DFT results

Mg3ZnO4 in P21/m
functional: HSE06@PBE
theoretical smallest direct gap: 5.009 eV

AgBiO2 in C2/m
functional: PBE
theoretical smallest direct gap: 1.917 eV

delafossite YCuO2 in #166, under uniaxial strain of -0.5% in the [0001] direction
functional: PBE
theoretical smallest direct gap: 2.688 eV

perovskite MgGeO3 in Pnma, +1% biaxial strain in the (001) plane, other dimensions held
functional: HSE06@PBE
theoretical smallest direct gap: 4.443 eV
observed: unstrained MgGeO3 (Pbca): optical gap = 5.68 eV (polycrystal, 295 K, diffuse reflectance)